Computed values

Th2SeS5 in #6, 2D sheet, number of layers: 2 by r2SCAN+D3(BJ) (remark: doubtful) -> IP 6.36 eV
RhCuAl4 (100) surface in #97, 12.0 Å thick film by PBE -> vacuum work function 4.03 eV
Ga2Al2P3As in #8 by PW91 -> hole effective mass (harmonic mean over directions) 0.210 m0
ThGeO4 (thorium germanate) in #88, (001) face, 5.7 Å thick film by PBEsol -> IP 6.64 eV
Pb4SSe2Te in C2/m, (100) surface, 21.3 Å film by MACE-MPA-0 (machine-learned potential) -> surface energy γ 0.31 J/m^2
orthorhombic-II hafnium oxide (001) surface, 6.5 Å thick film by PBE -> electron affinity χ 3.56 eV; vs measured: HfO2 (phase not stated): electron affinity 2.5 eV
Fe5Ni in #65 by PBE (remark: doubtful) -> D(E) averaged from about 0.2 eV below to about 0.2 eV above EF 0.790 states/eV per atom
Bi3SbSe3Te3, As-for-Se substitution (As(Se)) (next to 3 Bi) in a sheet, substitution level 1/6 by r²SCAN -> unit cell dimension a 4.236 angstrom, b lattice parameter 7.360 angstrom, thickness between the outermost atoms 7.405 angstrom, average distance from the dopant site to its 3 nearest neighbors 2.809 angstrom, per-atom area change ΔA/A0 -0.719 %
CdAl (10-10) surface in #166, 4.3 Å thick film by PBEsol+D3(BJ) -> vacuum work function 4.16 eV
Co (cobalt), (001) slab, thickness ≈ 12 Å, Ni substituted for the outermost Co by WC -> D(E) averaged from about 0.2 eV below to about 0.2 eV above EF 1.279 states/eV per atom, spin polarisation in the vicinity of the Fermi level -74.85 %, maximum local spin moment 1.748 μ_B
In2Ga2Se3Te in P3m1, Si substituting for Ga (site 2 of 2), 1 in 8 by PBE+D3(BJ) (remark: doubtful) -> total spin magnetic moment of the cell 0.097 μ_B, maximum local spin moment 0.009 μ_B
PbF2 (lead fluoride) in #19, (001) face, 16.1 Å thick film by HSEsol -> calculated minimum direct energy gap 5.486 eV; vs measured: bulk PbF2 (Fm-3m): band gap 5.84 eV (298 K, reflectance)